Experimentally, NiTi (P21/m) has a volume of 13.73 Å³/atom (diffraction). Within PBEsol, NiTi [P2_1/m] is found to have a cell volume per atom of 13 Å³/atom.
HfTaS2Te2 [P2/m] was studied in PBE+D3(BJ), where its average layer-to-layer distance equals 6.394 Å.
the VTaC2 (110) surface [P4/mmm] (10.9 Å slab) was studied in PBEsol, where its electronic DOS in a window of about ±0.2 eV centered on the Fermi energy equals 0.553 states/eV per atom.
Within PBEsol, HfZr2Nb3N6 [Pm] is found to have a lattice constant a of 3.054 Å, a b-axis length of 5.461 Å and a unit-cell parameter c of 8.067 Å.
Within MACE-MPA-0 (machine-learned potential), Hf3Co3Ge2Si [P-6] is found to have a formation energy of -0.7 eV/atom.
Within PBEsol, Sn incorporated on the Ge sublattice (Sn_Ge) (site 2 of 2) in Ge2PbC3 [P3m1] (1 out of 8) is found to have an electronic DOS in a window of about ±0.4 eV centered on the Fermi energy of 0.185 states/eV per atom.
I incorporated on the Se sublattice (I_Se) (site 1 of 3) in a sheet of diantimony triselenide (x_I = 16.7%) was studied in PBEsol (remark: doubtful), where its work function equals 4.3 eV.
The (11-20) surface of L11 PtPd [R-3m] (5.5 Å film) was studied in PBEsol, where its electronic DOS in a window of about ±0.2 eV centered on the Fermi energy equals 1.926 states/eV per atom.
Within PBEsol, the o-hafnium(IV) oxide (100) surface [Pca2_1] (10.4 Å slab) is found to have an ionisation energy of 7.2 eV.
Within PW91, I incorporated on the Se sublattice (I_Se) in pyrite-type CdSe2 (1 out of 16) is found to have a calculated max. energy gap near EF of 0.254 eV and a calculated ε(lowest unoccupied) − ε(highest occupied) of 0.254 eV.
Within r2SCAN+D3(BJ), I incorporated on the S sublattice (I_S) (site 3 of 4) in a sheet of Mo3S4Se2 (1 out of 12) (remark: doubtful) is found to have an EA of 3.9 eV.
In experiments on undoped Al2O3 (phase not stated), the band gap is 8.7 eV (approximate value). Within mBJ, N substituting for O in Al2O3 [R-3] (1 in 24) (remark: doubtful) is found to have a calculated max. energy gap near EF of 4.162 eV.
Within PBEsol, Be2LaScO5 [Cc] is found to have an electron band mass of 1.28 m0.
Within PBE+D3(BJ), an atomically thin sheet of ordered Sn0.5Si0.5SSe [Pm] (1 ML) is found to have a nearest-neighbor distance averaged over all atoms of 2.441 Å, an out-of-plane distance between the outermost atoms of 2.970 Å, a lattice constant a of 3.554 Å and a b-axis length of 6.208 Å.
TiW2NbO8 [Pmmm] was studied in PBEsol, where its electronic DOS in a window of about ±0.4 eV centered on the Fermi energy equals 0.482 states/eV per atom.
Within WC, a neutral Ge vacancy (next to 3 Ge and 1 Sn) in SnGe3 [P63mc] (32-atom cell, Ge-rich) (remark: doubtful: it includes the strain energy of another functional's geometry) is found to have a formation energy of 1.3 eV.
the Cu2PBr (11-20) surface [R3m] (5.5 Å slab) was studied in PBE (remark: doubtful: the cells may differ in a second way, such as a distortion that only some of them made, so their differences needn't come from the stated change), where its work function equals 4.9 eV.
Within PBEsol, magnesium metavanadate [Amm2] is found to have a static εr of 13.
Neutral Te on the Se site (Te_Se) (site 1 of 2) in a sheet of Ga6Se3Te2S (36-atom supercell) was studied in WC (remark: doubtful), where its EA equals 3.5 eV.
Within LDA, the (11-20) surface of InAlAs2 [P3m1] (10.4 Å film) is found to have an EA of 4.0 eV.
Ge2BiSbTe5 [Cm] was studied in r2SCAN (remark: doubtful: it includes the strain energy of another functional's geometry), where its formation energy equals -0.1 eV/atom.
Ba6Sr6Pb4SO3 [Fmm2] was studied in PBE, where its electronic DOS in a window of about ±0.4 eV centered on the Fermi energy equals 0.143 states/eV per atom.
A thin film exposing the (110) face of cadmium(II) selenide (≈9-Å-thick layer) was studied in PW91, where its EA equals 4.2 eV.
The (100) surface of monoclinic Y2O3 [C2/m] (18.2 Å film) was studied in PBEsol, where its ionisation energy equals 5.2 eV.